Task: estimate the HSE result for Hg8SeTe7 (space group P-4m2) (on the lattice of Cd8SeTe7).
Answer: theoretical band gap 0.0 eV

Q: What does PET-MAD-S 1.6 (machine-learned potential) give for Pb₃GeTe₈ (space group P422, tetragonal)?
A: The formation energy is -0.2 eV atom⁻¹.

Task: estimate the LDA result for YFeB₂O₆ (space group R-3, rhombohedral) (remark: not the ground state).
Answer: theoretical band gap 0.8 eV

Task: estimate the LDA result for the W-Nb compound W₂Nb (space group Cmcm, orthorhombic) (+1.2% biaxial strain in the (100) plane).
Answer: atomic volume 16 Å3/atom

Q: What does r²SCAN give for Pb3CdS2Se2 (space group R3m) (-1.5% uniaxial strain along [11-20])?
A: The theoretical band gap is 0.8 eV.

Q: What does WC give for the Ca-Ag-Zn compound CaAgZn₂ (space group R-3m, rhombohedral)?
A: The density of states N(E) averaged over approximately E_F ± 0.2 eV is 0.465 states/eV per atom and the average Fermi velocity is 7.629 10⁵ m/s.

Q: What does HSEsol give for Sr2YFeO6 (space group Fm-3m) (remark: not the ground state; without LO-TO splitting)?
A: The highest optical phonon frequency at Γ is 818 cm-1.

Task: estimate the MACE-MPA-0 (machine-learned potential) result for the Ti-Rh compound TiRh₇ (space group Fm-3m, cubic).
Answer: lowest zone-centre optic mode frequency (negative when imaginary) 95.78 cm-1

Q: What does PET-OMAD-S (machine-learned potential) give for ordered Ba₀.₂Sr₀.₈O (space group C2/m, monoclinic)?
A: The atomic volume is 18 Å3/atom.

Q: What does GGA-PBEsol give for the Sc-Zr-Zn compound ScZr₄Zn (space group Cmmm, orthorhombic)?
A: The lowest zone-centre optic mode frequency (negative when imaginary) is 66.03 cm-1.

Task: estimate the r²SCAN+SOC result for Zr2Au3In2 (space group R-3m).
Answer: density of states N(E) averaged over approximately E_F ± 0.2 eV 0.602 states/eV per atom

Q: What does r²SCAN give for the Nb-Pd compound Nb₃Pd₂ (space group I4/mmm, tetragonal) (-1.5% biaxial strain in the (001) plane) (remark: without LO-TO splitting)?
A: The highest optical phonon frequency at Γ is 234 cm-1.

When LiInTe2 (tetragonal, I-42d) at ambient pressure is measured, the density is 4.87 g/cm³.
Q: What does HSE give for LiInTe₂ (lithium indium telluride) (space group P-3m1, trigonal) (at 4 GPa)?
A: The unit-cell parameter a is 4.129 Å, the c is 6.644 Å, the density ρ is 6.382 g/cm³, the avg. NN distance r_NN is 2.893 Å, the min. In–1NN distance is 2.932 Å and the distance from indium to the furthest atom in its first coordination sphere is 2.932 Å.

In experiments on unstrained PbSe (halite, Fm-3m), the band gap is 0.26 eV (298 K).
Task: estimate the TASK result for rock-salt lead selenide (-0.5% biaxial strain in the (110) plane).
Answer: theoretical band gap 1.3 eV

Q: What does LDA give for Ga3NPSb (space group P3m1)?
A: The atomic volume is 19 Å3/atom.

As measured, SrPbO3 (Pnma) has a volume of 14.54 Å³/atom (diffraction).
Task: estimate the HSE result for SrPbO₃ (strontium plumbate) (space group R-3, rhombohedral).
Answer: atomic volume 16 Å3/atom